Computed values

We ran PBEsol on beta-Ga$_{2}$O$_{3}$(100) surface (C2/m) (11.9 Å thick film) and found that its ⟨d$_{NN}$⟩ is 1.867 angstrom, its film thickness (nucleus to nucleus) is 10.06 angstrom and its minimum interatomic distance is 1.831 angstrom.

When the (10-10) surface of wurtzite ZnS (P63mc) (6.6 Å film) is calculated with HSE06@PBE, the conduction band minimum below the vacuum level is 3.25 eV. Measurements on ZnS (cubic, F-43m) find an electron affinity of 3.9 eV (298 K).

When Sc$_{2}$AlN$_{3}$(10-10) surface (P-3m1) (5.4 Å thick film) is calculated with LDA (remark: doubtful: it includes the strain energy of another functional's geometry), the surface energy per unit area is 2.91 J m-2.

We ran PBEsol on Mn at the Si position (MnSi) (next to 1 Ge and 3 Si) in SiGe (R3m) (6.25% Mn doping, in-plane biaxial strain of +2.4%, (0001) orientation (pseudocubic {111})) and found that its unit-cell parameter a is 8.044 angstrom, its lattice parameter c is 9.475 angstrom, its average distance from the dopant site to its 4 nearest neighbors is 2.399 angstrom and its ΔV/V (per-atom volumes) is -0.644 %.

When WRuO$_{4}$(100) surface (Cmmm) (13.5 Å thick film) is calculated with PBE, the density of states within about 0.2 eV of the Fermi energy is 0.566 states/eV per atom.

When C14 Laves phase TaCo$_{2}$(10-10) surface (4.1 Å thick film) is calculated with r²SCAN (remark: doubtful: the average over energy may be far from the value at the Fermi level itself, and can even change the other way), the density of states within about 0.2 eV of the Fermi energy is 1.312 states/eV per atom.

When MoP$_{2}$(010) surface (Cmc2$_{1}$) (22.3 Å thick film) is calculated with r²SCAN, the work function is 4.87 eV.

We ran PBEsol on Li$_{2}$CuO$_{2}$ (Immm) and found that its unit-cell parameter a is 2.883 angstrom, its unit-cell edge length b is 3.691 angstrom, its lattice parameter c is 9.148 angstrom, its density is 3.733 g/cc, its ⟨d$_{NN}$⟩ is 1.933 angstrom and its minimum interatomic distance is 1.930 angstrom. As measured, it has a = 2.841, b = 3.632, c = 9.324 Å (diffraction, on the paper's own axes) and a density of 3.68 g/cm³ (single crystal, X-ray diffraction).

When wurtzite BeTe(11-20) surface (P6$_{3}$mc) (16.0 Å thick film) is calculated with r²SCAN, the calculated E$_{g}$ (direct) is 2.594 eV. As measured, bulk BeTe (F-43m) has a smallest direct gap of 4.1 eV (298 K).

When a two-dimensional (2D) nanosheet of WMoTe$_{4}$ (Cm) (number of layers: 3) is calculated with GLLB-SC, the calculated E$_{g}$ (direct) is 1.369 eV.

When Pd$_{2}$GeSi (Pmc2$_{1}$) is calculated with PET-MAD-S 1.6 (machine-learned potential), the bulk modulus K is 133 GPa.

When GaAl$_{5}$N$_{6}$ (Cm) is calculated with PBE, the unit-cell parameter a is 11.49 angstrom, the unit-cell edge length b is 3.143 angstrom, the lattice parameter c is 7.431 angstrom and the conventional unit cell angle β is 104.7 deg.

We ran PBEsol on Zr at the Hf position (ZrHf) in Hf$_{2}$S (P6$_{3}$/mmc) (biaxial ε$_{∥}$ = -0.8% on (0001), 25% Zr) and found that its density of states within about 0.4 eV of the Fermi energy is 0.474 states/eV per atom.

We ran PBE on In substituting for Si in beta-tin Si (I41/amd) (1 in 48) (remark: doubtful: it includes the strain energy of another functional's geometry) and found that its substitution energy is 0.68 eV.

We ran PBEsol on PbSnSTe (Cm) and found that its unit-cell parameter a is 7.463 angstrom, its unit-cell edge length b is 4.309 angstrom, its lattice parameter c is 7.438 angstrom, its density is 7.154 g/cc, its ⟨d$_{NN}$⟩ is 2.973 angstrom and its average distance between Te and its 6 nearest neighbours is 3.158 angstrom.

When AlSb (F-43m) is calculated with PBEsol, the Voigt–Reuss–Hill shear modulus is 28.74 GPa, the Hill-averaged Young's modulus is 73.21 GPa, the C$_{11}$ is 80.41 GPa, the C$_{12}$ is 40.56 GPa, the C$_{44}$ is 36.74 GPa and the polycrystalline longitudinal sound velocity is 4.680 km/s. In experiments on it, the shear modulus is 31.1 GPa (zincblende, isotropic polycrystal average), the Young's modulus is 83 GPa (polycrystal, 298 K), the C11 is 89.4 GPa (cubic ZnS structure), the C12 is 44.3 GPa (cubic ZnS structure), the C44 is 41.55 GPa (sphalerite, 300 K, ultrasonic wave propagation) and the longitudinal speed of sound is 4.91 km/s.

We ran PBEsol on Zr at the Ti position (ZrTi) in TiTaSi$_{4}$ (P2/c) (x_Zr = 16.7%) and found that its density of states within about 0.4 eV of the Fermi energy is 0.274 states/eV per atom.

We ran r²SCAN on RhNiAs(100) surface (P4/nmm) (8.9 Å thick film) and found that its density of states within about 0.2 eV of the Fermi energy is 0.506 states/eV per atom.

When CuPt-ordered In$_{2}$PAs(11-20) surface (R3m) (8.5 Å thick film) is calculated with PBE+D3(BJ), the IP is 5.04 eV.

When a neutral O vacancy (VO) (4-fold site) in Hf$_{3}$GeO$_{8}$ (P-43m) (cell size N$_{atoms}$ = 24) is calculated with HSE06@PBE, the calculated largest E$_{g}$ near the Fermi energy is 4.426 eV and the calculated occupied-unoccupied gap is 4.426 eV.

When In3GaP4 (P-43m) is calculated with PET-OMAD-S (machine-learned potential), the V/N is 24.0 A^3/atom.

We ran HSE06@PBE on a (11-20) surface slab of InN (roughly 7 Å in thickness, outermost In sites occupied by Ga) and found that its calculated E$_{g}$ (direct) is 1.879 eV.

When the (001) surface of α-cristobalite GeO2 (P41212) (12.6 Å film) is calculated with PBEsol, the conduction band minimum below the vacuum level is 5.95 eV.

When P at the S position (PS) in Pt$_{3}$SSe$_{5}$ (P3m1) (substitution level 1/4) is calculated with PET-OMat-S (machine-learned potential) (remark: doubtful: it includes the strain energy of another functional's geometry), the substitution energy is 0.20 eV.

We ran rev-vdW-DF2 on a two-dimensional (2D) nanosheet of GeBi$_{2}$SeTe$_{3}$ (R3m) (number of layers: 2) (remark: doubtful: the k-mesh, or the interpolation on it, may be too coarse) and found that its density of states within about 0.2 eV of the Fermi energy is 0.280 states/eV per atom.

We ran PBEsol on ZrTa$_{2}$Si$_{9}$C$_{12}$ (P31m) and found that its density of states within about 0.4 eV of the Fermi energy is 0.236 states/eV per atom and its E$_{mix}$ (ref. TaSi$_{3}$C$_{4}$ and ZrSi$_{3}$C$_{4}$, both P3m1) is -0.332 meV/atom.

We ran PBEsol on Sr$_{3}$ZrSn$_{2}$O$_{9}$ (Cmmm) and found that its V/N is 13.7 A^3/atom.

We ran HSE06@PBE on ZnSiN$_{2}$(11-20) surface (R3m) (6.1 Å thick film) and found that its calculated E$_{g}$ (direct) is 2.736 eV.

We ran PBEsol on the (110) face of thortveitite (Sc$_{2}$Si$_{2}$O$_{7}$) (5.1 Å thick film) and found that its IP is 6.99 eV.

When Ti at the Bi position (TiBi) (site 2 of 2) in a sheet of GeBi$_{2}$Te$_{4}$ (substitution level 1/8) is calculated with PBE (remark: doubtful), the IP is 4.34 eV.

We ran optB88-vdW on the (110) surface of B2 FeRh (Pm-3m) (8.5 Å film) and found that its work function is 4.77 eV.

When the (100) surface of CoAgSn2 (Pmn21) (5.8 Å film) is calculated with PBE, the density of states within about 0.2 eV of the Fermi energy is 0.838 states/eV per atom.